According to r2SCAN meta-GGA, ordered Cs₁.₅Rb₀.₅NiBi₂ in Amm2 has an enthalpy of formation of -0.33 eV per atom.
According to rVV10, neutral V(S) (site 3 of 7) in S₇SeSn₃Zr in Pm (36-atom cell, chemical potentials of the pure elements) has an E_f of 1.38 eV.
At the r2SCAN meta-GGA level, ordered BaS₀.₅Te₀.₅ in Pmmn shows a compression modulus of 37 GPa.
According to optB88-vdW, PtS₂Se₄Sn₂ in P3m1 has a calculated E_LUMO − E_HOMO of 0.125 eV.
According to DFT (PBEsol), ordered CdS₀.₈Se₀.₂ in I4̄ has a compression modulus of 59 GPa.
At the DFT (PBEsol) level, the (010) surface of TaIr5 in Cmmm (17.4 Å film) shows a calculated band gap of 0.00 eV.
At the vdW-DF3-opt2 level, the (100) facet of Au₄CuGa in Cmmm (t_film = 8.3 Å) (remark: doubtful) shows an electron work function of 5.10 eV.
According to PET-OMat-S (machine-learned potential), neutral Mn(Te) in Cu₃MnTe₄ in P4̄3m (32-atom cell, chemical potentials of the pure elements) has an E_f of 2.58 eV.
According to DFT (PBEsol), Sc2PAs in R-3m has a density of states within about 0.4 eV of the Fermi energy of 0.153 states/eV per atom.
At the PET-OMat-S (machine-learned potential) level, Cr2Co3Ni3S8 in F222 shows an enthalpy of formation of -0.54 eV per atom.
According to DFT (PBEsol), neutral V(Pt) in Ga₈PtY₂ in P4/mmm (44-atom supercell) has a density of states within about 0.4 eV of the Fermi energy of 0.362 states/eV per atom.
At the PET-OMat-S (machine-learned potential) level, CuGaGeZr₆ in P6̄ shows a compression modulus of 105 GPa.
At the DFT (PBEsol) level, Co₃Ge₂Si₂ in Cm shows an average volume per atom of 12.9 Å^3/atom.
At the rMS-RPBEl level, Li(Ti) in dititanium carbide in I4₁/amd (1 of 16 replaced) shows a density of states within about 0.4 eV of the Fermi energy of 0.573 states/eV per atom.
At the HSE06 hybrid DFT level, the (010) surface of MgLu2TiO6 in P21/c (11.1 Å film) shows a calculated band gap of 4.86 eV.
At the BEEF-vdW level, scandium digermanide in Cmcm shows a calculated band gap of 0.00 eV. In experiments on ScGe2 (Cmcm), the band gap is 0 eV (a metal, no gap).
At the r2SCAN meta-GGA level, neutral Hᵢ in Cu₂MgO₄ in I4₁/amd (28-atom supercell) (remark: doubtful: the moment doesn't fit the electron count, so bands are partly filled on this k-mesh) shows a net μ_spin per cell of 0.725 Bohr magnetons and a maximum atom-resolved spin moment of 0.300 Bohr magnetons.
At the optB88-vdW level, the (112̄0) facet of Ge₂HgS₂ in R3̄m (t_film = 3.6 Å) shows an ionization potential (IP) of 4.65 eV.
At the r2SCAN meta-GGA level, Au₂Pd₃Sr in P6/mmm shows a density of states within about 0.4 eV of the Fermi energy of 0.532 states/eV per atom.
According to vdW-DF3-opt2, the (110) surface of V4MoPt5 in P4/mmm (7.6 Å film) has a density of states within about 0.2 eV of the Fermi energy of 1.200 states/eV per atom.
At the r2SCAN+rVV10 level, Ir(Ni) (site 1 of 2) in Ni₄O₈Zn in R3̄m (1 of 8 replaced) (remark: not the ground state; doubtful) shows a net μ_spin per cell of 2.971 Bohr magnetons and a maximum atom-resolved spin moment of 1.670 Bohr magnetons.
At the HSE06 hybrid DFT level, HfO₃Zn in R3c shows an electron effective mass m* of 0.40 m_e.
At the HSE06 hybrid DFT level, neutral V(La) in Ag₄LaMg₈ in I4/mmm (52-atom supercell) shows a density of states within about 0.4 eV of the Fermi energy of 0.418 states/eV per atom.
At the TASK level, the (110) facet of CNNaS in Pnma (t_film = 9.6 Å) shows a calculated band gap of 4.88 eV.
According to r2SCAN meta-GGA, Co₂Ti₃W in P4/mmm has an enthalpy of formation of -0.18 eV per atom.
According to HSE12s, the (001) facet of BaIrO₅ in P1̄ (t_film = 13.2 Å) (remark: doubtful) has a calculated band gap of 0.41 eV.
According to r2SCAN+D3(BJ)-ATM, Ge substituting for Si in SrAgSi in P63/mmc (1 in 8) has a density of states within about 0.4 eV of the Fermi energy of 0.689 states/eV per atom.
At the DFT (PBEsol) level, neutral V(Mg) in AgMgPdPt in Pmmm (32-atom supercell) shows a density of states within about 0.4 eV of the Fermi energy of 0.538 states/eV per atom.
At the DFT (PBEsol) level, the (10-10) surface of Cr2Al in P-3m1 (7.0 Å film) shows an E_surf of 3.35 J/m^2.
At the DFT (PBEsol) level, Ag₃BaIn₃Sr₂Y₃ in Imm2 shows a mean interatomic distance between barium and its 8 nearest neighbouring atoms of 3.394 Å.
According to HSE06 hybrid DFT, neutral V(Ti) in Pt₃Ti₂Zr₃ in P6₃/mcm (32-atom cell, chemical potentials of the pure elements) (remark: doubtful: it includes the strain energy of another functional's geometry) has an E_f of 2.42 eV.
According to DD-RSH-CAM, neutral V(S) (5-fold site) in La₄MnOS₆ in P6₃mc (24-atom supercell) (remark: not the ground state; doubtful) has a calculated maximum gap around the Fermi energy of 1.944 eV.